First-principles data

compound	symmetry	case	experiment	functional	volume [Å³/atom]
Ag2Ga2TeS3	C2	-	-	DFT (r2SCAN)	24
chalcopyrite MgSiP2	I-42d	-	volume 20.65 Å³/atom (diffraction)	vdW-DF3-opt1	21
In6AlAs6Sb	R3m	-	-	DFT-PBEsol	28
Na3Br2Cl	Cmcm	-	-	SevenNet-l3i5 (machine-learned potential)	26
KTl2TaSe4	I-42m	-	-	DFT (r2SCAN)	32
Nb5Ir	Cmmm	-	-	DFT-PBEsol	17
GaAl2N3	P31m	-	-	DFT (r2SCAN)	11
InGa5PBi5	P3m1	-	-	DFT-PBEsol	31
fluorite-type CoSi2	-	(111)-plane biaxial strain: +2%	unstrained CoSi2 (Fm-3m): volume 12.87 Å³/atom (diffraction)	DFT (LDA)	13
Ti3InN	Pm-3m	+3% uniaxial strain along [001]	-	MACE-MPA-0 (machine-learned potential)	15
LaRhAl5	P4/mmm	-	-	DFT (r2SCAN)	19
Hf2TiC2	R-3m	-	-	HSEsol	14
Li8SF6	R-3	-	-	B3LYP+SOC	11
Ti2Rh2BiAs	P-4m2	-	-	hybrid DFT (HSE06)	18
CuGaW2O6	R3	-	-	hybrid DFT (HSE06)	10
Ga2AlBN4	P3m1	-	-	PET-OMat-S (machine-learned potential)	10